Computed values

When InAlO3 (#148) is calculated with TASK, the m_h* (harmonic average over directions) is 2.079 m0.
We ran SOGGA on Sc2CoAg (P4/mmm) and found that its heat of formation is -0.32 eV atom⁻¹.
We ran HSE06+BSE on Rb2Li2ThO4 (#12) ((010)-plane biaxial strain: +2.25%) and found that its refractive index at 589 nm including excitonic effects is 1.911.
We ran DFT-PBEsol on Cs2I2S5O (#8) and found that its bulk elastic modulus is 14 GPa.
We ran DFT-r2SCAN on HgInPSe (#160) (remark: doubtful: the gap is so narrow that the bands may be inverted) and found that its m_h* (harmonic average over directions) is 0.081 m0.
When chalcopyrite MgSiP2 (I-42d) is calculated with DFT (LDA), the V/N is 20.3 A^3/atom. In the lab, it shows a volume of 20.65 Å³/atom (diffraction).
We ran PET-MAD-S 1.6 (machine-learned potential) on Y2ZnAl6 (C2/m) and found that its heat of formation is -0.42 eV atom⁻¹.
We ran DFT-PBEsol on Mn2CoGa (#216) ((001)-plane biaxial strain: +1.2%) (remark: doubtful) and found that its V/N is 11.5 A^3/atom.
We ran rVV10 on Ge2As2Te5 (#164) and found that its heat of formation is -0.04 eV atom⁻¹.
When Sc2GaAlN4 (C2/m) is calculated with AM05, the m_h* (harmonic average over directions) is 0.561 m0.
When Sr3CaS3O (#38) is calculated with DFT-r2SCAN, the D_calc is 3.490 g/cm³, the average distance from each atom to its closest neighbor is 2.634 Å, the cell parameter a is 4.174 Å, the b-axis length is 11.27 Å, the unit cell dimension c is 8.401 Å and the mean O–neighbor distance (6 nearest neighbors) is 2.868 Å.
When TaNbMo8 (#2) is calculated with DFT-r2SCAN, the D_calc is 10.78 g/cm³, the average distance from each atom to its closest neighbor is 2.736 Å, the cell parameter a is 5.267 Å, the b-axis length is 5.270 Å, the unit cell dimension c is 6.362 Å and the mean Ta–neighbor distance (8 nearest neighbors) is 2.772 Å.
When LaAgPdAu (#47) (at the lattice parameters of LaRhPdAu) is calculated with vdW-DF3-opt1, the computed VBM–CBM gap is 0.00 eV.
When MoWN4 (#25) is calculated with DFT-HSE06, the energy of mixing ΔE_mix (reference states: MoN2 and WN2, both in space group P-6m2) is -2.322 meV/atom.
We ran SevenNet-0 (machine-learned potential) on HfZrN2O (#107) and found that its heat of formation is -2.13 eV atom⁻¹.
When Ca3BeN2O (#123) is calculated with DFT-PBEsol, the lowest zone-center optical phonon frequency (negative if imaginary) is 125.5 cm⁻¹, the orientationally averaged electronic relative permittivity ε_r,∞ is 5.146, the average lattice thermal conductivity at 300 K is 11.03 W/m·K, the in-plane (⊥ c) lattice thermal conductivity at 300 K is 13.12 W/m·K, the κ_L,c(300 K) is 6.853 W/m·K and the mean phonon thermal conductivity κ_ph at 300 K, excluding phonon-isotope scattering is 11.23 W/m·K.
We ran PBEsol+DMFT on La2Fe2MnRhSi4 (#21) and found that its largest screened d-shell local moment in the paramagnetic phase is 0.898 μB, its max. instantaneous d moment is 2.132 μB and its quasiparticle mass enhancement is 1.578.
When Rn (#194) (pressure: 3 GPa) is calculated with HSE06+BSE, the refractive index at 589 nm including excitonic effects is 1.996.
We ran DFT-HSE06 on α-trigermanium tetranitride ((11-20)-plane biaxial strain: +2.4%) and found that its computed VBM–CBM gap is 3.50 eV.
When ZnCdSSe (#8) ((001)-plane biaxial strain: -0.5%) is calculated with DFT-r2SCAN, the computed VBM–CBM gap is 1.58 eV. Measurements on Cd0.5Zn0.5S0.5Se0.5 (wurtzite, P63mc) find a band gap of 2.43 eV (film, 300 K, optical transmission).
We ran DFT-PBEsol on Al3NbO7 (Cmcm) and found that its computed direct gap E_g,dir is 1.183 eV.
We ran SCAN on Li2GeF6 (lithium hexafluorogermanate) (#162) and found that its V/N is 9.5 A^3/atom. In experiments on Li2GeF6 (P321), the volume is 10.48 Å³/atom (diffraction).
We ran DFT-r2SCAN on Na2MgCl4 (#65) and found that its heat of formation is -2.13 eV atom⁻¹.
When WSi5C6 (#156) is calculated with rSCAN, the computed VBM–CBM gap is 0.00 eV.